First-principles data

PET-OMAD-S+D3(BJ) (machine-learned potential) predicts that gamma-H4NBr [P4/nmm] has a volume per atom of 10.3 Å³/atom. Experimentally, it has a volume of 11.70 Å³/atom (diffraction).
r2SCAN-L gives the lead selenide Pb3Se4 [Pbam] a volume per atom of 30.5 Å³/atom.
DFT (LDA) gives Si2N2O [Cmc2_1] a volume per atom of 11.9 Å³/atom. Experimentally, it has a volume of 11.76 Å³/atom (diffraction).
DFT-PBEsol gives the rubidium thallium niobium selenide RbTl2NbSe4 [I-42m] a volume per atom of 31.2 Å³/atom.
PET-OMAD-S (machine-learned potential) gives intermetallic TiAg2In [F-43m] a volume per atom of 17.5 Å³/atom.
DFT-PBEsol gives 2H-CuYO2 [P6_3/mmc] (-0.8% biaxial strain in the (10-10) plane) a volume per atom of 14.9 Å³/atom.
DFT-PBEsol gives intermetallic Ni2CuIn [P4/mmm] a volume per atom of 12.8 Å³/atom.
DFT-PBEsol gives intermetallic AgIn [I4_1/amd] a volume per atom of 19.8 Å³/atom.
PET-MAD-S 1.6+D3(BJ) (machine-learned potential) gives Cd7S2Se3Te2 [R3m] a volume per atom of 29.0 Å³/atom.
SOGGA predicts that intermetallic Ta4CuAgAl6 [C2/m] has a volume per atom of 15.6 Å³/atom.
WC gives KSrHgBi [F-43m] a volume per atom of 33.0 Å³/atom.
HSEsol predicts that intermetallic Nb3NiMo4 [P4/mmm] has a volume per atom of 15.3 Å³/atom.
DFT (LDA) gives SnCdLi2Te2Se2 [Fmm2] a volume per atom of 27.6 Å³/atom.
DFT-r2SCAN predicts that Cs2Na2TiTe4 [C222] has a volume per atom of 43.3 Å³/atom.
DFT-r2SCAN gives B4AlSb3As2 [Imm2] (+1.5% uniaxial strain along [001]) a volume per atom of 18.2 Å³/atom.
DFT-r2SCAN gives chalcopyrite SnZnAs2 (+0.5% biaxial strain in the (001) plane) a volume per atom of 25.4 Å³/atom. As measured, unstrained SnZnAs2 (I-42d) has a volume of 25.04 Å³/atom (diffraction).
MACE-MPA-0 (machine-learned potential) predicts that the scandium zirconium titanium arsenide ScZrTi2As2 [I4mm] has a volume per atom of 17.6 Å³/atom.
DFT-PBEsol predicts that AlGaN2 [Pmc21] has a volume per atom of 10.9 Å³/atom.
DFT-HSE06 gives intermetallic TaNi6Cd [P4/mmm] a volume per atom of 12.2 Å³/atom.
MACE-MPA-0 (machine-learned potential) predicts that intermetallic RuCu8 [I4/mmm] has a volume per atom of 12.3 Å³/atom.
rVV10 gives V3Ti2S4Se6 [P3m1] a volume per atom of 20.4 Å³/atom.
mBEEF predicts that intermetallic La3CoSn [Pm-3m] has a volume per atom of 28.8 Å³/atom.
DFT-PBEsol gives Na2GeBr2Cl2 [Cmmm] a volume per atom of 26.5 Å³/atom.
DFT-r2SCAN predicts that intermetallic RuSn2 [I4/mcm] (-2% biaxial strain in the (110) plane) has a volume per atom of 19.1 Å³/atom. As measured, unstrained RuSn2 (I4/mcm) has a volume of 19.37 Å³/atom (diffraction).